When SrPd2As2 in I4/mmm is calculated with rev-vdW-DF2, the volume is 20.4 Å³ per atom. We ran GGA-PBE on Ti<sub>3</sub>HfGe<sub>2</sub>Si<sub>6</sub> in #3 ((001) plane strained biaxially by +1.5%, remaining dimensions unchanged) and found that its mean distance to the nearest neighbour is 2.610 Å, its shortest distance from Si to its first shell of neighbours is 2.585 Å and its longest distance from Si to its first shell of neighbours is 3.373 Å. We ran GGA-PBEsol on PtCoSi<sub>2</sub>Ge<sub>2</sub> in #166 and found that its volume is 15.1 Å³ per atom. When ScBP<sub>2</sub> in #38 is calculated with GGA-PBE, the density of states within about 0.4 eV of the Fermi level is 0.216 states/eV per atom. When Fe<sub>2</sub>Cr in #69 ((001) biaxial strain, ε = +1%) is calculated with GGA-PBEsol, the volume is 11.0 Å³ per atom. We ran GGA-PBE on Al<sub>4</sub>NbTi in #3 and found that its volume is 16.8 Å³ per atom. When PdPtGe<sub>2</sub> in #11 is calculated with GGA-PBEsol, the density of states within about 0.2 eV of the Fermi level is 0.259 states/eV per atom. When tetrataenite (NiFe) ((001) biaxial strain, ε = -1%) is calculated with GGA-PBEsol, the volume is 10.7 Å³ per atom. Measurements on unstrained NiFe (P4/mmm) find a volume of 11.49 Å³/atom (diffraction). We ran GGA-PBEsol on iron arsenide sulfide in #14 ((001) biaxial strain, ε = -2.25%) and found that its mean electron mass is 2.13 electron masses. When Cu<sub>3</sub>Ni in #65 ((100) biaxial strain, ε = -2.4%) is calculated with r²SCAN, the density of states within about 0.2 eV of the Fermi level is 0.469 states/eV per atom and the mean Fermi velocity is 5.294 10⁵ m/s. We ran GFN1-xTB (tight binding) on SnGe in #12 ((010) biaxial strain, ε = +3%) (remark: doubtful: it relaxed to a cell whose proportions differ from the given one's by over 8%) and found that its energy relative to the unstrained cell is 34.50 meV/atom and its mean in-plane stress, positive in tension is 8.569 GPa. When HfMg<sub>2</sub>GeO<sub>6</sub> in #146 is calculated with AM05 (remark: doubtful), the hole mass (harmonic mean over directions) is 4.180 m_e. We ran AM05 on NiCoMo<sub>2</sub>Si<sub>2</sub> in #166 and found that its net moment is 0.20 μB per atom. We ran r2SCAN+D3(BJ) on Al<sub>3</sub>As<sub>2</sub>Sb in #156 ((0001) biaxial strain, ε = -1%) and found that its hole mass (harmonic mean over directions) is 0.300 m_e, its energy relative to the unstrained cell is 2.521 meV/atom and its mean in-plane stress, positive in tension is -1.627 GPa. When GaZnAg<sub>4</sub>La<sub>2</sub> in #166 is calculated with LDA, the energy of formation is -0.21 eV per atom. When Pb<sub>3</sub>BiRb<sub>2</sub> in #166 (with the lattice vectors of K<sub>2</sub>BiPb<sub>3</sub>) is calculated with GGA-PBEsol, the calculated band gap is 0.00 eV.